Computed values

Compound  Symmetry  System  Method  Remark  Theoretical VBM–CBM gap [eV]  measured
RuCrCoGa  F-43m, #216  -  r2SCAN  doubtful  0.0  -
ScCoBC  Pmc2<sub>1</sub>, #26  -  AM05  -  0.0  -
MnPdP  P-62m  spins up-up-down  HSE06  -  0.0  -
Nb<sub>5</sub>MoC<sub>3</sub>N<sub>3</sub>  P3m1, #156  -  HSE06  -  0.0  -
PuCo<sub>2</sub>Si<sub>2</sub>  Fmmm, #69  under uniaxial strain of +2.25% in the [100] direction  HSE06  -  0.0  -
C<sub>18</sub>H<sub>10</sub>Cl<sub>2</sub>O<sub>2</sub>S<sub>2</sub>  P-1, #2  under uniaxial strain of -1.5% in the [100] direction  r2SCAN  -  1.4  unstrained C18H10Cl2O2S2 (P-1): optical gap = 2.08 eV (295 K, optical spectroscopy)
EuMg<sub>2</sub>La  Fm-3m, #225  -  HSE06  -  0.0  -
pyrite-type GeN<sub>2</sub>  Pa-3, #205  under uniaxial strain of -2% in the [111] direction  HSE06  -  4.2  -
BaSr<sub>2</sub>RhO<sub>5</sub>  Immm, #71  -  LDA  -  0.0  -
Pb<sub>2</sub>CdSn<sub>3</sub>S<sub>6</sub>  C2/m, #12  under uniaxial strain of -1% in the [100] direction  HSE06  -  0.6  -
C<sub>14</sub>H<sub>24</sub>N<sub>2</sub>NiO<sub>15</sub>P<sub>4</sub>  C2/c, #15  under biaxial strain of +2% in the (001) plane, other dimensions fixed  HSE06  -  4.1  -
W<sub>2</sub>Sn<sub>3</sub>Se<sub>10</sub>  C2/m, #12  -  HSE06  -  0.0  -
K<sub>2</sub>CuC<sub>2</sub>O<sub>6</sub>  Fdd2, #43  P = 3 GPa  HSE06  -  3.9  -
Rb<sub>2</sub>TeO<sub>4</sub>  I4/mmm, #139  -  HSE12  -  3.2  -
FeCo<sub>9</sub>Pt<sub>2</sub>  P3m1, #156  -  HSE03  doubtful: the cell isn't fully relaxed  0.0  -
RhPdIn<sub>2</sub>  Pm-3m, #221  -  rVV10  -  0.0  -